Calculated properties

compound  symmetry  case  functional  result  measured
tetragonal ScTiSb  I4/mmm  -  r2SCAN+rVV10  net spin moment 0.00 Bohr magnetons per atom  -
cubic Dy6Ni16Si7  Fm-3m  -  r2SCAN meta-GGA  formation energy per atom -0.50 eV atom⁻¹  -
cubic trinickel tellurate  Ia-3  -  r2SCAN+U  atomic volume 10.8 Å³ per atom  Ni3TeO6 (R3): volume = 10.34 Å³/atom (diffraction)
rhombohedral NaAl2SnP3  R3m  -  r2SCAN+rVV10  bulk modulus B0 52 GPa  -
trigonal InSi54As18  P-3m1  -  r2SCAN meta-GGA  computed bandgap energy 0.00 eV  -
tetragonal CuHg2AlSe4  I-4  -  HSE06+D3  net spin moment 0.00 Bohr magnetons per atom  -
Pt2AuAl  P4/nmm  (001) surface  r2SCAN meta-GGA  surface energy σ 1.08 J/m2  -
Mn5Ga2Si  I4/mmm  (114) surface  r2SCAN meta-GGA  vacuum work function 4.45 eV  -